DFT results

Q: What does hybrid DFT (HSE06) give for In₆S₇ (hexaindium heptasulfide) (P2₁/m) (-2.25% biaxial (010) strain at constant perpendicular cell length)?
A: The calculated band gap is 0.56 eV.
When unstrained In6S7 (P21/m) is measured, the band gap is 0.64 eV (single crystal, electrical conductivity and Hall coefficient against temperature).

Q: What does rVV10 give for C₈H₁₂P₄ (P1̄)?
A: The calculated band gap is 2.00 eV.

Task: estimate the rev-vdW-DF2 result for AsSe (arsenic monoselenide) (P6₃/mmc) (4.5 GPa).
Answer: calculated band gap 0.00 eV
In experiments on AsSe (amorphous) at ambient pressure, the optical gap is 1.55 eV (298 K, glass; edge at 15% transmission, 0.178 cm thick (absorption about 8 cm-1), optical transmission).

Q: What does optPBE-vdW give for NiAgSn2 (P21/m)?
A: The calculated band gap is 0.00 eV.

Task: estimate the DFT (LDA) result for VFeAs₂ (Pmc2₁) (↑↓↑↓ spin order).
Answer: calculated band gap 0.00 eV

Task: estimate the hybrid DFT (HSE06) result for Sr₂Cu₂O₅ (Pbam) (remark: doubtful).
Answer: calculated band gap 0.45 eV

Task: estimate the MS0 result for Mn2Cd5Ga (Pbam).
Answer: calculated band gap 0.00 eV

Q: What does HISS give for Mo₃C₂ (Cmcm) (at the lattice parameters of Fe₃C₂) (remark: doubtful: it relaxed to a cell whose proportions differ from the given one's by over 8%)?
A: The calculated band gap is 0.00 eV.
Experiment gives unstrained Mo3C2 (complex hexagonal, P63/mmc) a band gap of 0 eV (a metal, no gap).